DFT results

Formula, Space group, Case, Functional, "Calculated direct gap Eg,dir [eV]", observed
cesium thallium trichloride, "Fm3̄m, cubic", +2% uniaxial strain along [110], DFT-LDA, 1.514, -
Ca2ZrSnO6, P4/mmm, -, HSE06@PBE, 4.897, -
BiLaO₃, "R3c, rhombohedral", at 5 GPa, HSE03, 4.173, -
GeO₈Ti₃, "Cmmm, orthorhombic", -, rev-vdW-DF2, 1.407, -
pyrochlore La2Ti2O7, Fd-3m, +2% biaxial strain in the (001) plane, HSE06 hybrid DFT, 4.245, unstrained La2Ti2O7 (P21): optical gap 4.0 eV
Ba2TiSnO6, P4/mmm, -, RPBE, 2.649, -
rock salt yttrium nitride, "Fm3̄m, cubic", -, HSE06 hybrid DFT, 1.606, "smallest direct gap 1.45 eV (powder, optical absorption edge)"
ordered Mg₀.₇₅Zn₀.₂₅O, "Cmmm, orthorhombic", -2.4% uniaxial strain along [010], HSE06@PBE, 5.085, -